## Heusler FeRu$_2$Si
DFT (PBE) results
lattice constant a: 5.903 Å
density: 9.237 g/cm³
mean distance to the nearest neighbour: 2.556 Å
shortest distance between two atoms: 2.556 Å

## rubidium hexafluoroantimonate (space group R-3, #148)
DFT (r2SCAN) results
lattice constant a: 7.616 Å
lattice constant c: 7.702 Å
density: 4.136 g/cm³
mean distance to the nearest neighbour: 2.028 Å
shortest distance between two atoms: 1.896 Å
lab value: a = 7.67 Å (single crystal, single-crystal X-ray diffraction)

## Ga8Se5S3 (space group P3m1)
PBE+D3(BJ) results
lattice constant a: 3.706 Å
lattice constant c: 31.37 Å

## LuN (space group I4/mmm), Hf substituting for Lu, under -0.8% of biaxial strain in the (001) plane, 12.5% Hf
DFT (PBEsol) results
lattice constant a: 3.296 Å
lattice constant c: 4.662 Å
mean distance from the doped site to its 6 nearest neighbours: 2.272 Å
change in volume per atom: -1.107 %

## CdMgPCl (space group I2$_1$2$_1$2$_1$, #24), Se substituting for P, 1/8 substitution
DFT (PBE) results
lattice constant a: 6.004 Å
lattice constant b: 6.378 Å
lattice constant c: 11.96 Å
mean distance from the doped site to its 4 nearest neighbours: 2.645 Å
change in volume per atom: 1.566 %

## AlGa$_4$In$_3$Se$_8$ (space group P3m1, #156), Hg substituting for Ga (site 1 of 4), 25% Hg-doped
PBE+D3(BJ) results
lattice constant a: 3.885 Å
lattice constant c: 32.33 Å
mean distance from the doped site to its 4 nearest neighbours: 2.684 Å
change in volume per atom: 0.820 %

## Pt$_3$Rb$_2$S$_4$ (space group Fmmm, #69)
DFT (PBEsol) results
lattice constant a: 6.381 Å
lattice constant b: 10.85 Å
lattice constant c: 12.83 Å
lab value: a = 6.39, b = 10.84, c = 13.3 Å (diffraction, on the paper's own axes)

## Sr$_{16}$H$_{16}$Br$_{15}$Cl (space group I4mm, #107)
DFT (r2SCAN) results
lattice constant a: 11.93 Å
lattice constant c: 14.62 Å

## Ru$_2$CrZr (space group P4/mmm, #123)
DFT (PBE) results
lattice constant a: 3.167 Å
lattice constant c: 6.205 Å
density: 9.216 g/cm³
mean distance to the nearest neighbour: 2.689 Å
shortest distance between two atoms: 2.651 Å

## InKS$_2$ (space group R-3m, #166)
DFT (PBE) results
lattice constant a: 3.937 Å
lattice constant c: 21.98 Å
lab value: a = 3.875, c = 21.794 Å (α-NaFeO2 type, 298 K)

## Ge$_7$Si$_5$ (space group R3, #146), P substituting for Si (site 1 of 5), 1/10 substitution
DFT (r2SCAN) results
lattice constant a: 6.802 Å
lattice constant c: 19.33 Å
mean distance from the doped site to its 4 nearest neighbours: 2.383 Å
change in volume per atom: -0.082 %

## ZrHfBa$_2$O$_6$ (space group P4/mmm, #123), N substituting for O (next to 2 Hf), 1/18 substitution
DFT (PBEsol) results
lattice constant a: 4.188 Å
lattice constant c: 8.340 Å
mean distance from the doped site to its 2 nearest neighbours: 2.137 Å
change in volume per atom: 0.679 %

## AlGa$_2$InO$_6$ (space group Cm, #8)
DFT (PBE) results
lattice constant a: 12.74 Å
lattice constant b: 3.139 Å
lattice constant c: 5.962 Å

## GaAl3As4 (space group P-3m1), Cd substituting for Al (site 2 of 2), 1 in 12
DFT (PBEsol) results
lattice constant a: 3.748 Å
lattice constant c: 12.18 Å
mean distance from the doped site to its 6 nearest neighbours: 2.740 Å
change in volume per atom: 1.342 %

## Ta$_3$CN$_2$ (space group Amm2, #38)
DFT (PBE) results
lattice constant a: 2.937 Å
lattice constant b: 9.232 Å
lattice constant c: 5.220 Å
density: 13.68 g/cm³
mean distance to the nearest neighbour: 2.103 Å
shortest distance between two atoms: 2.049 Å

## barium zinc oxysulfide (space group Cmcm, #63), In substituting for Zn, 12.5% In-doped
DFT (r2SCAN) results
lattice constant a: 4.055 Å
lattice constant b: 12.85 Å
lattice constant c: 6.132 Å
mean distance from the doped site to its 2 nearest neighbours: 2.136 Å
change in volume per atom: 2.247 %